ordered Si<sub>1.5</sub>Ge<sub>1.5</sub>N<sub>4</sub> (Pm, monoclinic) (biaxially strained by +1.2% in the (001) plane) was studied in GGA-PBE, where its unit-cell parameter a equals 7.962 Å, its lattice constant b equals 3.050 Å, its lattice parameter c equals 7.869 Å, its ρ<sub>calc</sub> equals 4.167 g cm⁻³, its nearest-neighbor distance averaged over all atoms equals 1.778 Å and its minimum first-shell distance around Si equals 1.736 Å.

Within SevenNet-l3i5 (machine-learned potential), TaVS<sub>5</sub> (I4mm, tetragonal) is found to have a mean atomic volume of 31.9 Å^3/atom.

Within MACE-MPA-0 (machine-learned potential), HfNiSi2 (Pmn21) (-1.5% uniaxial strain along [100]) is found to have a mean atomic volume of 14.0 Å^3/atom.

Zn2SeTe (R3m) (+1.5% biaxial strain in the (0001) plane) was studied in PET-OMat-S (machine-learned potential), where its lowest Γ-point phonon frequency excluding acoustic modes (imaginary reported as negative) equals 42.93 1/cm.

ordered Ga<sub>0.5</sub>Al<sub>0.5</sub>N (P3m1, trigonal) was studied in GGA-PBE, where its enthalpy of formation equals -0.90 eV atom⁻¹.

Within r²SCAN, BaAg2S2 (P-3m1) is found to have a compression modulus of 56 GPa.

Within PET-OMat-S (machine-learned potential), GeBi<sub>2</sub>Se<sub>2</sub>Te<sub>2</sub> (Imm2, orthorhombic) (remark: without LO-TO splitting) is found to have a maximum zone-center phonon frequency (no LO-TO splitting) of 184 1/cm.

Within MACE-MPA-0 (machine-learned potential), Li<sub>2</sub>CoSe<sub>2</sub> (P-4m2, tetragonal) (remark: not the ground state) is found to have a lowest Γ-point phonon frequency excluding acoustic modes (imaginary reported as negative) of 95.96 1/cm.

Within GGA-PBE, ScGeSbTe<sub>4</sub> (Cmme, orthorhombic) is found to have an enthalpy of formation of -0.38 eV atom⁻¹.

Within LDA, Ga<sub>2</sub>B<sub>4</sub>N<sub>5</sub>P (P3m1, trigonal) (at the lattice parameters of Al<sub>2</sub>B<sub>4</sub>N<sub>5</sub>P) is found to have a density of states within about 0.4 eV of the Fermi energy of 0.179 states/eV per atom.

KYHf2O6 (P4/mmm) was studied in MACE-MPA-0 (machine-learned potential), where its mean atomic volume equals 13.7 Å^3/atom.

lithium niobate (LiNbO<sub>3</sub>) (P4mm, tetragonal) was studied in GGA-PBE, where its mean atomic volume equals 12.9 Å^3/atom. Measurements on LiNbO3 (R3c) find a volume of 10.62 Å³/atom (293 K, diffraction).

Within GGA-PBE, ordered Nb<sub>0.5</sub>Ta<sub>0.5</sub>O<sub>2</sub> (Cmmm, orthorhombic) (at p = 2 GPa) is found to have a density of states within about 0.2 eV of the Fermi energy of 0.496 states/eV per atom.

Li<sub>2</sub>TaNbO<sub>6</sub> (R3, rhombohedral) (biaxially strained by +1.2% in the (0001) plane) was studied in PET-MAD-S 1.6 (machine-learned potential), where its mean atomic volume equals 11.3 Å^3/atom.

half-Heusler niobium iron antimonide was studied in GW (G0W0 from PBE), where its calculated smallest valence-to-conduction band gap at the same k-point equals 0.847 eV.

Ga<sub>3</sub>AlP<sub>3</sub>As (Cm, monoclinic) (biaxially strained by +3% in the (001) plane) was studied in GGA-PBE, where its harmonic mean of the directional hole effective masses equals 0.176 m_0, its E<sub>strained</sub> − E<sub>unstrained</sub> equals 16.16 meV per atom and its half-trace of the in-plane stress tensor (compression negative) equals 3.960 GPa.

Within r²SCAN+rVV10, rhombohedral graphite (carbon) (remark: without LO-TO splitting) is found to have a maximum zone-center phonon frequency (no LO-TO splitting) of 1590 1/cm. When C (diamond, Fd-3m) is measured, the highest zone-centre phonon is 1332 cm⁻¹ (single crystal, Raman).

Fe<sub>2</sub>CoNi<sub>2</sub> (I4mm, tetragonal) (-2.4% axial strain in the [001] direction) was studied in MEAM (force field), where its mean atomic volume equals 11.3 Å^3/atom.

Ti<sub>2</sub>Mo<sub>2</sub>SeTe<sub>7</sub> (P3m1, trigonal) (under biaxial strain of -2.4% in the (0001) plane, other dimensions fixed) was studied in rev-vdW-DF2, where its density of states within about 0.4 eV of the Fermi energy equals 0.528 states/eV per atom, its E<sub>strained</sub> − E<sub>unstrained</sub> equals 12.84 meV per atom and its half-trace of the in-plane stress tensor (compression negative) equals -3.279 GPa.

Within rev-vdW-DF2, lead metastannate (PbSnO<sub>3</sub>) (P4mm, tetragonal) is found to have a mean atomic volume of 14.0 Å^3/atom. Experimentally, PbSnO3 (Fd-3m) has a volume of 15.39 Å³/atom (diffraction).

Within HSE06@PBE, BAl2PAs2 (Imm2) is found to have a calculated smallest valence-to-conduction band gap at the same k-point of 1.421 eV.

ordered AlAs<sub>0.2</sub>Sb<sub>0.8</sub> (P4/mmm, tetragonal) was studied in PET-OMAD-S (machine-learned potential), where its single-crystal elastic constant C11 equals 72.44 GPa, its single-crystal elastic constant C12 equals 75.50 GPa, its single-crystal elastic constant C13 equals 52.55 GPa, its single-crystal elastic constant C33 equals 78.69 GPa and its single-crystal elastic constant C44 equals -7.06 GPa.

In3PSb2 (P3m1) was studied in SevenNet-0 (machine-learned potential), where its mean atomic volume equals 33.1 Å^3/atom.

zinc silicon nitride (ZnSiN<sub>2</sub>) (P3m1, trigonal) (biaxially strained by +2% in the (11-20) plane) was studied in rVV10, where its calculated smallest valence-to-conduction band gap at the same k-point equals 0.421 eV.

GeSiS2Se2 (C2) was studied in LDA, where its calculated smallest valence-to-conduction band gap at the same k-point equals 1.604 eV.

Tl2BiSbTe4 (C2/m) (+0.75% uniaxial strain along [100]) was studied in PET-OMat-S (machine-learned potential), where its mean atomic volume equals 36.0 Å^3/atom.

Within MACE-MPA-0+D3(BJ) (machine-learned potential), InAlPSb (R3m, rhombohedral) (+1% axial strain in the [11-20] direction) is found to have a mean atomic volume of 27.1 Å^3/atom.

Within LDA+U, cubic PbVO3 (Pm-3m) is found to have a density of states within about 0.2 eV of the Fermi energy of 0.292 states/eV per atom and a degree of spin polarisation around E<sub>F</sub> of 100 %.

Ba<sub>2</sub>ZrPbO<sub>6</sub> (P4/mmm, tetragonal) (+1.5% axial strain in the [001] direction) was studied in GGA-PBEsol, where its electron effective mass equals 0.19 m_0.

ordered GeS<sub>0.5</sub>Te<sub>0.5</sub> (Cm, monoclinic) (uniaxially strained by +2.4% along [100], zero transverse strain) was studied in rev-vdW-DF2 (remark: doubtful), where its harmonic mean of the directional hole effective masses equals 0.293 m_0.

Within GGA-PBE, hafnium silicate (HfSiO<sub>4</sub>) (F-43m, cubic) is found to have a lowest Γ-point phonon frequency excluding acoustic modes (imaginary reported as negative) of 51.93 1/cm, a mean clamped-ion dielectric constant of 2.233, a mean long-wavelength refractive index of 1.494 and a birefringence (n<sub>e</sub> − n<sub>o</sub>) of 0.000. In experiments on HfSiO4 (phase not stated), the electronic permittivity is 3.8.

Within r²SCAN+D3(BJ), HgPBr (Cm, monoclinic) is found to have a density of states within about 0.2 eV of the Fermi energy of 0.080 states/eV per atom.